First-principles data

Crystal & Space group & Method & Atomic volume [Å^3/atom] & measured \\
\hline
rhombohedral Nb₃Ru₄In intermetallic & R-3m, #166 & DFT-r2SCAN & 16 & - \\
HfZrCo4 & F-43m & DFT-r2SCAN & 14 & - \\
MoCr4 & I4/m & DFT-r2SCAN & 13 & - \\
monoclinic C₆H₈N₄O₆S₂ & C2/c, #15 & r2SCAN+rVV10 & 10 & volume = 10.16 Å³/atom (293 K, diffraction) \\
hexagonal Ba₃NP & P6₃/mmc, #194 & r2SCAN+rVV10 & 29 & - \\
Nb3Mo2 & I4/mmm & DFT-r2SCAN & 17 & - \\
RaLa2PtO5 & P4/mbm & DFT-r2SCAN & 16 & - \\
triclinic Cl₈H₂PbTl & P-1, #2 & r2SCAN+rVV10 & 26 & - \\
monoclinic Y₂Pt₃ intermetallic & C2/m, #12 & DFT-r2SCAN & 20 & - \\
RbAgZrTe3 & P21/m & r2SCAN+rVV10 & 32 & - \\
POCl3 & Pnma & r2SCAN+rVV10 & 24 & - \\
monoclinic Na₃Cd₂PaS₆ (sodium cadmium protactinium sulfide) & C2/m, #12 & DFT-r2SCAN & 22 & - \\
monoclinic Ti₃Pd₇ intermetallic & C2/m, #12 & DFT-r2SCAN & 15 & - \\
cubic SrMg intermetallic & Pm-3m, #221 & DFT-r2SCAN & 37 & - \\
CaCd3O4 & Pm-3m & DFT-r2SCAN & 13 & - \\
monoclinic RbNa₂ScCl₆ (rubidium sodium scandium chloride) & C2, #5 & r2SCAN+rVV10 & 30 & - \\
orthorhombic RbSrZnF₆ (rubidium strontium zinc fluoride) & Imma, #74 & DFT-r2SCAN & 16 & - \\
rhombohedral CuSi₆₄ (copper silicide) & R-3m, #166 & DFT-r2SCAN & 20 & - \\
rhombohedral Bi₆TaO₁₂ (bismuth tantalum oxide) & R-3, #148 & DFT-r2SCAN & 15 & - \\
K4As2Se5 & P21/c & r2SCAN+rVV10 & 32 & - \\
monoclinic Rb₂MgU₂Te₆ (rubidium magnesium uranium telluride) & C2/m, #12 & r2SCAN+rVV10 & 39 & - \\
tetragonal NNbO₂Sr & P4mm, #99 & DFT-r2SCAN & 14 & - \\
tetragonal Mg₂Pd₂Bi intermetallic & P4/mbm, #127 & DFT-r2SCAN & 19 & - \\
hexagonal Hf₂NiAs₂ (hafnium nickel arsenide) & P6₃/mmc, #194 & DFT-r2SCAN & 17 & - \\